Calculated properties

We ran PET-OMAD-S (machine-learned potential) on w-boron nitride (uniaxial strain ε = -1.2% along [1-100]) and found that its mean atomic volume is 6 Å³/atom. As measured, unstrained BN (F-43m) has a volume of 5.91 Å³/atom (diffraction).

We ran PET-OMAD-S (machine-learned potential) on WTi₃Si₄ (space group Pmm2, #25) (biaxially strained by -0.5% in the (010) plane) and found that its mean atomic volume is 14 Å³/atom.

We ran GGA-PBE on ordered Sc₀.₅In₀.₅N (space group R-3m, #166) (biaxially strained by -0.8% in the (0001) plane) and found that its mean atomic volume is 12 Å³/atom.

When SnSi4C5 (space group I-4m2) (at 10 GPa) is calculated with GGA-PBE, the mean atomic volume is 11 Å³/atom.

We ran GFN1-xTB (tight binding) on ordered MoS₀.₅Se₁.₅ (space group P-3m1, #164) (P-3m1 ordering, 20% unlike pairs) (remark: doubtful: it relaxed to a cell whose proportions differ from the given one's by over 8%) and found that its mean atomic volume is 20 Å³/atom.

When ordered ZnS₀.₅Se₀.₅ (space group R3m, #160) is calculated with PET-OMat-S+D3(BJ) (machine-learned potential), the mean atomic volume is 21 Å³/atom.

We ran PET-OMAD-S (machine-learned potential) on molybdenum mononitride (MoN) (space group P6₃/mmc, #194) (biaxially strained by -0.8% in the (0001) plane) and found that its mean atomic volume is 10 Å³/atom. Experimentally, unstrained MoN (P63mc) has a volume of 10.01 Å³/atom (diffraction).

We ran MACE-MPA-0 (machine-learned potential) on Ba₂SrZr₂SnO₉ (space group P3m1, #156) (biaxially strained by +2% in the (0001) plane) and found that its mean atomic volume is 15 Å³/atom.

When MgCrSi (space group C2) is calculated with GGA-PBEsol, the mean atomic volume is 15 Å³/atom.

We ran r²SCAN on Ag₃SiP₇ (space group P2₁/m, #11) and found that its mean atomic volume is 19 Å³/atom.

We ran revTPSS on Mg₂PdZn (space group P4/mmm, #123) and found that its mean atomic volume is 16 Å³/atom.

When ordered HgS₀.₂₅Se₀.₇₅ (space group P3m1, #156) (biaxially strained by -1.2% in the (0001) plane) is calculated with r²SCAN, the mean atomic volume is 28 Å³/atom.

When iron(III) niobate (FeNbO₄) (space group I-4m2, #119) is calculated with vdW-DF-C09 (remark: not the ground state), the mean atomic volume is 12 Å³/atom. Experimentally, FeNbO4 (P2/c) has a volume of 10.82 Å³/atom (diffraction).

We ran PBEsol+D3(BJ) on face-centered cubic magnesium and found that its mean atomic volume is 21 Å³/atom. As measured, Mg (P63/mmc) has a volume of 23.24 Å³/atom (diffraction).

We ran GFN1-xTB (tight binding) on indium nitride (InN) (biaxially strained by -2.4% in the (11-20) plane) and found that its mean atomic volume is 17 Å³/atom. In experiments on unstrained InN (P63mc), the volume is 15.39 Å³/atom (diffraction).

We ran GGA-PBE on ordered Sn₀.₁₂₅Si₀.₈₇₅ (space group P-43m, #215) (biaxially strained by +0.5% in the (001) plane) and found that its mean atomic volume is 22 Å³/atom.